Calculations on Mn$_{8}$InSn$_{3}$S$_{16}$ (manganese indium tin sulfide) (Pmmm, orthorhombic) with r2SCAN meta-GGA yield an atomic volume of 19.9 Å³ per atom.
Calculations on Cd$_{3}$I$_{5}$Cl (P31m, trigonal) with rev-vdW-DF2 yield an atomic volume of 34.5 Å³ per atom.
Calculations on Os2Si (Fm-3m) with r2SCAN meta-GGA yield an atomic volume of 14.8 Å³ per atom.
Calculations on ordered In$_{0.8}$Ga$_{0.2}$N (Cmc2$_{1}$, orthorhombic) with r2SCAN meta-GGA yield an atomic volume of 14.6 Å³ per atom.
With r2SCAN+rVV10, we obtain for CuSbSe (Pbcn, orthorhombic) an atomic volume of 24.4 Å³ per atom.
Calculations on niobium(IV) fluoride (I4/mmm, tetragonal) with optB86b-vdW yield an atomic volume of 13.7 Å³ per atom.
Calculations on TlNdO$_{3}$ (thallium neodymium oxide) (R$\bar{3}$, rhombohedral) with HSE06+D3 yield an atomic volume of 15.0 Å³ per atom.
With r2SCAN meta-GGA, we obtain for Ca2RhO4 (Cmce) an atomic volume of 12.4 Å³ per atom.
Calculations on Be$_{2}$(NH$_{3}$)B$_{4}$N$_{4}$F$_{4}$ (P3, trigonal) with r2SCAN+rVV10 yield an atomic volume of 10.0 Å³ per atom.
With r2SCANh, we obtain for MgGaAlGeAs$_{4}$ (I$\bar{4}$, tetragonal) an atomic volume of 23.6 Å³ per atom.
Calculations on Hf$_{2}$ZrB$_{4}$C (R$\bar{3}$m, rhombohedral) with r2SCAN meta-GGA yield an atomic volume of 10.7 Å³ per atom.
Calculations on OsGeSi (Cmce, orthorhombic) with r2SCAN meta-GGA yield an atomic volume of 15.0 Å³ per atom.
Calculations on SnGeTe2 (R3m) with r2SCAN meta-GGA yield an atomic volume of 30.5 Å³ per atom.
With r2SCAN+rVV10, we obtain for Mn5Si3-type Y$_{5}$Si$_{3}$ an atomic volume of 24.6 Å³ per atom.
Calculations on YAgTe2 (P-421m) with r2SCAN meta-GGA yield an atomic volume of 29.9 Å³ per atom.
Calculations on Pt$_{3}$Tl$_{2}$Se$_{2}$ (platinum thallium selenide) (R$\bar{3}$m, rhombohedral) with r2SCAN meta-GGA yield an atomic volume of 22.6 Å³ per atom.
With r2SCAN+rVV10, we obtain for Zn$_{3}$Al(Br$_{3}$)(OH)$_{8}$ (P$\bar{1}$, triclinic) an atomic volume of 11.8 Å³ per atom.
Calculations on Ti3Ru2OsP3 (Pnma) with r2SCAN+rVV10 yield an atomic volume of 13.7 Å³ per atom.
Calculations on Bi$_{2}$MnTiO$_{6}$ (bismuth manganese titanium oxide) (R3, rhombohedral) with r2SCAN+U yield an atomic volume of 13.2 Å³ per atom.
Calculations on Y$_{4}$Zr$_{3}$O$_{12}$ (yttrium zirconium oxide) (C2/m, monoclinic) with r2SCAN meta-GGA yield an atomic volume of 13.4 Å³ per atom.
With HSE06 hybrid DFT, we obtain for K2Hf3O6(O2) (Cmcm) an atomic volume of 17.0 Å³ per atom.
Calculations on anhydrous sodium tetraborate (I4$_{1}$cd, tetragonal) with r2SCAN meta-GGA yield an atomic volume of 10.0 Å³ per atom. Experiment gives Na2B4O7 (P-1) a volume of 10.14 Å³/atom (298 K, diffraction).
With r2SCAN+rVV10, we obtain for the Cd-In-Sn compound CdIn$_{2}$Sn (P4/mmm, tetragonal) an atomic volume of 25.1 Å³ per atom.
With rev-vdW-DF2, we obtain for the Rh-In-Bi compound Rh$_{3}$InBi$_{2}$ (P$\bar{6}$c2, hexagonal) an atomic volume of 20.9 Å³ per atom.